DFT results

Crystal	Space group	Case	Functional	Remark	Result	expt.
Co2N (dicobalt nitride)	#162	-	MGGAC	-	DOS within ~0.2 eV of EF 0.877 states/eV per atom	-
K2Li2TiSe4	C222	-	DFT (PBEsol)	-	formation enthalpy -1.24 eV per atom	-
BaSr3Zr4O12	P-42m	+0.5% biaxial strain in the (001) plane	PET-OMAD-S (machine-learned potential)	-	total energy per atom referenced to zero strain 0.589 meV per atom; average in-plane stress (tensile positive) 1.355 GPa	-
CoSiV	#166	-	DFT (PBEsol)	-	elastic stiffness coefficient c33 297.8 GPa; elastic stiffness coefficient c44 110.6 GPa; νH 0.307; isotropic aggregate VP 7.305 km s⁻¹; aggregate shear-wave velocity VS 3.856 km s⁻¹; Debye temperature from elastic constants 543.5 K	-
CrMn8Ti6V	#139	-	HSE06 hybrid DFT	-	DOS within ~0.4 eV of EF 0.673 states/eV per atom	-
AsCuSe4	#12	strained +5.4% in shear between [100] and [010]	PBEsol+DMFT	-	maximum long-time d-shell magnetic moment in the paramagnetic phase 0.016 Bohr magnetons; largest instantaneous d-shell magnetic moment 0.471 Bohr magnetons; quasiparticle mass enhancement 1/Z 1.004	-
O (oxygen)	#136	-	ωB97X	-	net magnetization 1.00 Bohr magnetons per atom	-
C10H4Cl4N2O2	#15	under 4.5 GPa pressure	DFT-LDA	doubtful: it relaxed to a cell whose proportions differ from the given one's by over 8%	volume 10.4 Å^3/atom	C10H4Cl4N2O2 (C2/c) at ambient pressure: volume 13.57 Å³/atom (173 K, diffraction)